DFT results

monoclinic Cd5HgS3Se3 (Cm), Zn_Cd defect (site 1 of 5), 1 out of 15 | evGW0@PBEsol | computed largest eigenvalue gap in the neighborhood of the Fermi level: 1.072 eV | computed E_gap (HOMO-LUMO): 1.072 eV
monoclinic Al6N2P3As (Cm) | DD-r2SCANH | computed largest eigenvalue gap in the neighborhood of the Fermi level: 1.720 eV | computed E_gap (HOMO-LUMO): 1.720 eV
tetragonal Zr3GeO8 (I-42m), Ir_Ge defect, 1 out of 4 | r2SCAN | computed largest eigenvalue gap in the neighborhood of the Fermi level: 1.173 eV | computed E_gap (HOMO-LUMO): 1.173 eV
tetragonal tungsten(VI) oxide (P4/nmm), Fe_W defect, with 25% iron | HSE06 | computed largest eigenvalue gap in the neighborhood of the Fermi level: 0.506 eV | computed E_gap (HOMO-LUMO): 0.506 eV | M_tot per cell: 4 μ_B | highest spin moment of any atom: 1.883 μ_B; vs observed: undoped WO3 (phase not stated): band gap = 2.8 eV (indirect, approximate)
triclinic MnPdO4 (P-1) | HSE06 | computed largest eigenvalue gap in the neighborhood of the Fermi level: 1.312 eV | computed E_gap (HOMO-LUMO): 1.312 eV | highest spin moment of any atom: 2.659 μ_B
triclinic ordered YTa0.5Nb0.5O4 (P1), F_O defect (site 3 of 8), 1 out of 24 | HSE06 | computed largest eigenvalue gap in the neighborhood of the Fermi level: 4.709 eV | computed E_gap (HOMO-LUMO): 0.000 eV
triclinic ordered In0.8Al0.2As0.2Sb0.8 (P1) | HSE06 | computed largest eigenvalue gap in the neighborhood of the Fermi level: 0.462 eV | computed E_gap (HOMO-LUMO): 0.462 eV
orthorhombic magnesium silicon nitride (Pna21), Ge_N defect (site 2 of 2), 1 out of 16 | r2SCAN | computed largest eigenvalue gap in the neighborhood of the Fermi level: 2.054 eV | computed E_gap (HOMO-LUMO): 0.730 eV; vs observed: undoped MgSiN2 (wurtzite-type superstructure, orthorhombic, Pna21): band gap = 5.6 eV (powder, X-ray absorption and emission spectroscopy)
Th2S2SeH2, Ce_Th defect in a sheet, with 25% cerium | HSE06 | computed largest eigenvalue gap in the neighborhood of the Fermi level: 2.129 eV | computed E_gap (HOMO-LUMO): 2.129 eV
bismuth selenobromide, S_Se defect in a sheet, 1 out of 12 | HISS | computed largest eigenvalue gap in the neighborhood of the Fermi level: 2.482 eV | computed E_gap (HOMO-LUMO): 2.482 eV
trigonal Hf4SnS7Se3 (P3m1) | DD-r2SCANH | computed largest eigenvalue gap in the neighborhood of the Fermi level: 1.452 eV | computed E_gap (HOMO-LUMO): 1.452 eV
monoclinic silicon pyrophosphate (P21/c) | BLYP | computed largest eigenvalue gap in the neighborhood of the Fermi level: 5.470 eV | computed E_gap (HOMO-LUMO): 5.470 eV